Calculated properties

Formula	Symmetry	Case	Functional	Volume [Å³/atom]	lab value
C4NbTa2V	No. 25	[100] axis strained uniaxially by -1.5%	r2SCAN+rVV10	10.6	-
O2Si	No. 180	+2% (10-10) biaxial strain	DFT (PBE)	14.2	unstrained O2Si (P6222): volume 13.23 Å³/atom (diffraction)
O2Sr	No. 139	-	DFT (PBEsol)	13.7	volume 13.76 Å³/atom (diffraction)
zinc-blende GaN	F-43m	-	GFN1-xTB (tight binding)	12.9	GaN (P63mc): volume 11.52 Å³/atom (diffraction)